Simulation summary

Crystal  Space group  Case  experiment  Theory  Remark  Result
FeAlF5  Immm  under uniaxial strain of +1.5% in the [010] direction  -  vdW-DF2  -  total magnetic moment per atom 0.6 μ_B/atom
AuYH4  Cmmm  at 4.5 GPa  -  PBE+D3(BJ)  doubtful: the k-mesh, or the interpolation on it, may be too coarse  mean density of states in a window of roughly ±0.2 eV centred on EF 0.089 states/eV per atom
monoclinic zirconium dioxide  -  P = 7.5 GPa  ZrO2 (P21/c) at ambient pressure: volume = 11.72 Å³/atom (diffraction)  PBEsol  -  volume per atom 11 Å3/atom
InGaSe2  -  2D form  -  HSE06@PBE  doubtful  E_vac − E_CBM 4.1 eV
Ti2MoNi  P4/mmm  -  -  MACE-MPA-0 (machine-learned potential)  -  Voigt–Reuss–Hill shear modulus 42.63 GPa; Hill-averaged Young's modulus 115.9 GPa; C11 222.9 GPa; C12 115.5 GPa; C13 91.14 GPa; C33 202.0 GPa
VCoNiSi6  I4mm  +1% isotropic strain within the (001) plane  -  PBE  -  volume per atom 14 Å3/atom
YSc2In2N5  R-3m  -0.5% isotropic strain within the (0001) plane  -  MACE-MPA-0 (machine-learned potential)  -  volume per atom 13 Å3/atom
InGaS2  -  2D form  -  revTPSS  doubtful  ionization potential 6.3 eV
cubic perovskite STO  -  under uniaxial strain of +1% in the [001] direction  unstrained SrTiO3 (Pm-3m): band gap = 3.2 eV (298 K)  PBE  -  computed Eg 1.8 eV
AuAgGa2  Fm-3m  P = 6 GPa  -  PET-OMAD-S (machine-learned potential)  -  volume per atom 16 Å3/atom
WMoS2Te2  P3m1  +1.5% isotropic strain within the (0001) plane  -  PET-OMat-S+D3(BJ) (machine-learned potential)  -  volume per atom 21 Å3/atom
lanthanum zirconate (La2Zr2O7)  Fd-3m  uniaxial [001] strain of +4.5%, laterally clamped  -  HSE06  -  computed Eg 5.5 eV
Ti4Si3Ge  P2/m  +0.5% biaxial strain in the (001) plane  -  PBEsol  -  mean density of states in a window of roughly ±0.2 eV centred on EF 0.541 states/eV per atom
CaY2CrO6  R-3  -  -  revPBE  -  E_form -2.8 eV atom⁻¹
YAlTaNbO8  P2  -  -  PBEsol  -  volume per atom 11 Å3/atom
W3S5Te  -  2D form  -  HSE06  doubtful  ionization potential 5.4 eV
La3Fe5ZrO14  P321  -  -  PBE+U  -  maximum spin magnetic moment on a single atom 4.230 μB
MgFeO3  R-3  +2% isotropic strain within the (0001) plane  -  SevenNet-l3i5 (machine-learned potential)  -  strain energy 5.830 meV/atom; mean in-plane stress σ∥ (positive = tensile) 4.490 GPa
V4SeTe7  P3m1  -  -  rev-vdW-DF2  -  computed Eg 0.0 eV
mercury indium selenide (HgIn2Se4)  I-4  -  -  r2SCAN  -  conduction-band effective mass 0.12 m_e
Si5C4Sn  R3m  P = 1.5 GPa  -  rev-vdW-DF2  -  dilatation ΔV/V -1.396 %
In3GaS4  I-42m  -  -  LDA  -  lowest optical-branch frequency at the BZ center (negative for an imaginary mode) -48.55 1/cm
tetragonal perovskite BTO  -  P = 8 GPa  BaTiO3 (perovskite, P4mm) at ambient pressure: band gap = 3.3 eV (approximate)  GW (G₀W₀@PBE)  -  computed Eg 3.3 eV
CoVAs2  Pmn2_1  -  -  PBE  -  total magnetic moment per atom 0.4 μ_B/atom
Ca3In2As4  Pnnm  ε_biax = +3% in the (010) plane, all other strains zero  -  MACE-MPA-0 (machine-learned potential)  -  strain energy 14.06 meV/atom; mean in-plane stress σ∥ (positive = tensile) 2.607 GPa
SiGe  Cm  P = 1.5 GPa  Si0.5Ge0.5 (alloy, amorphous): optical gap = 1.43 eV (film, hydrogenated a-Si,Ge:H, about 50 at.% Ge, magnetron sputtered, Tauc plot)  GW (G₀W₀@PBE)  -  computed Eg 0.9 eV
BiPb2TaO6  Pmm2  -  -  r2SCAN  -  volume per atom 17 Å3/atom
CdZnIn4O8  F-43m  -  -  SevenNet-l3i5 (machine-learned potential)  -  E_form -1.5 eV atom⁻¹
Sc2Se2Te  R3m  -1.5% isotropic strain within the (0001) plane  -  MACE-MPA-0+D3(BJ) (machine-learned potential)  without LO-TO splitting  top zone-centre optical mode 275 1/cm
SnSSe  P3m1  P3m1 configuration, 10% heteroatomic pairs  -  PET-OMat-S+D3(BJ) (machine-learned potential)  -  energy per atom referenced to the P3m1-ordered phase with 20% unlike pairs -1.333 meV/atom
Cu3In2AlO6  P-3m1  -  -  SevenNet-l3i5 (machine-learned potential)  -  E_form -1.4 eV atom⁻¹
Fe4BiP  P4mm  -  -  revPBE  -  total magnetic moment per atom 0.0 μ_B/atom